La2CrO6 in I-42m, no. 121 (-1.5% (001) biaxial strain) was studied in PET-OMat-S (machine-learned potential), where its average volume per atom equals 16 Å³ per atom. As measured, unstrained La2CrO6 (C2/c) has a volume of 14.26 Å³/atom (diffraction).
MgZn3O4 in Pc, no. 7 was studied in rigid-ion Morse (force field), where its average volume per atom equals 12 Å³ per atom.
Pt2Ni2GeSi3 in Pm, no. 6 (+1.6% (001) biaxial strain) was studied in SevenNet-0 (machine-learned potential), where its average volume per atom equals 14 Å³ per atom.
Within PBEsol, AuZn2 in I4/mmm, no. 139 (uniaxial strain ∥ [110]: +1.5%) is found to have an average volume per atom of 15 Å³ per atom.
TaNb6N7 in P-6m2, no. 187 was studied in PBE, where its average volume per atom equals 11 Å³ per atom.
Within PBE, Pt2CuAl in P4/mmm, no. 123 (uniaxial strain ∥ [110]: +3%) is found to have an average volume per atom of 14 Å³ per atom.
MoNb3O8 in Cm, no. 8 (under an applied pressure of 6 GPa) was studied in r²SCAN, where its average volume per atom equals 13 Å³ per atom.
Within PBE+D3(BJ), TiReS2Se2 in Pm, no. 6 is found to have an average volume per atom of 19 Å³ per atom.
Ga3B3N5As in Cm, no. 8 was studied in PBE, where its average volume per atom equals 12 Å³ per atom.
alpha-GeTe in R3m (+1.6% biaxial strain in the (11-20) plane) was studied in CHGNet 0.3.0 (machine-learned potential) (remark: doubtful), where its average volume per atom equals 27 Å³ per atom. Experiment gives unstrained GeTe (Fm-3m) a volume of 26.81 Å³/atom (diffraction).
Within PBE, Ho4NiGa12 in Im-3m, no. 229 is found to have an average volume per atom of 19 Å³ per atom.
Within PET-MAD-S 1.6 (machine-learned potential), La3Ni4Si4 in Immm, no. 71 (-0.5% (001) biaxial strain) is found to have an average volume per atom of 18 Å³ per atom.
Within PBE, Ta5Ge3 in I4/mcm, no. 140 (-0.5% (001) biaxial strain) is found to have an average volume per atom of 17 Å³ per atom.
Within PET-OMat-S (machine-learned potential), vanadium(III) nitride in P6_3/mmc, no. 194 is found to have an average volume per atom of 9 Å³ per atom. In the lab, VN (Fm-3m) shows a volume of 8.79 Å³/atom (diffraction).
α-Si3N4 in P31c (-1% biaxial strain in the (0001) plane) was studied in PET-OMat-S (machine-learned potential), where its average volume per atom equals 11 Å³ per atom. Measurements on unstrained Si3N4 (P31c) find a volume of 10.49 Å³/atom (diffraction).
Sc3InAlN5 in Imm2, no. 44 was studied in PET-OMat-S (machine-learned potential), where its average volume per atom equals 11 Å³ per atom.
In4PAs3 in Amm2, no. 38 was studied in GFN1-xTB (tight binding), where its average volume per atom equals 28 Å³ per atom.
WMoTe4 in P-3m1, no. 164 (-0.75% (0001) biaxial strain) was studied in rev-vdW-DF2, where its average volume per atom equals 25 Å³ per atom.
copper germanium telluride in Imm2, no. 44 (-2% (100) biaxial strain) was studied in PBEsol, where its average volume per atom equals 26 Å³ per atom.
Within MACE-MPA-0 (machine-learned potential), RhCo3Pt in R3m (-0.8% biaxial strain in the (0001) plane) is found to have an average volume per atom of 13 Å³ per atom.
Nb2VN3 in Immm was studied in PBEsol, where its average volume per atom equals 10 Å³ per atom.
Within PBEsol, tantalum(III) nitride in P6_3/mmc, no. 194 is found to have an average volume per atom of 11 Å³ per atom. Experimentally, it has a volume of 9.89 Å³/atom (diffraction).
MnMoN2 in P-6m2, no. 187 (under an applied pressure of 9 GPa) was studied in SevenNet-l3i5 (machine-learned potential), where its average volume per atom equals 9 Å³ per atom.
SnIn in C2/m, no. 12 was studied in PBEsol, where its average volume per atom equals 26 Å³ per atom.
Within PET-OMat-S (machine-learned potential), YScInN3 in I4mm, no. 107 is found to have an average volume per atom of 13 Å³ per atom.
SnTe in R3m was studied in PET-OMAD-S (machine-learned potential), where its average volume per atom equals 31 Å³ per atom. In the lab, SnTe (Fm-3m) shows a volume of 31.11 Å³/atom (diffraction).
Cd4PTe2Br in Pmm2, no. 25 (uniaxial strain ∥ [100]: +2.4%) was studied in PW91, where its average volume per atom equals 34 Å³ per atom.
RuCoNi in P3m1, no. 156 was studied in PET-OMat-S (machine-learned potential), where its average volume per atom equals 12 Å³ per atom.
Within PBE, AsTaTe4 in Cmmm (at 0.5 GPa) is found to have an average volume per atom of 31 Å³ per atom.
platinum ditelluride in P-3m1, no. 164 was studied in rev-vdW-DF2, where its average volume per atom equals 26 Å³ per atom. Experiment gives it a volume of 24.43 Å³/atom (diffraction).
Within PBEsol, Al2PAs in R3m, no. 160 is found to have an average volume per atom of 22 Å³ per atom.
TmFe6Ge4Si2 in Cmcm, no. 63 was studied in PBE, where its average volume per atom equals 13 Å³ per atom.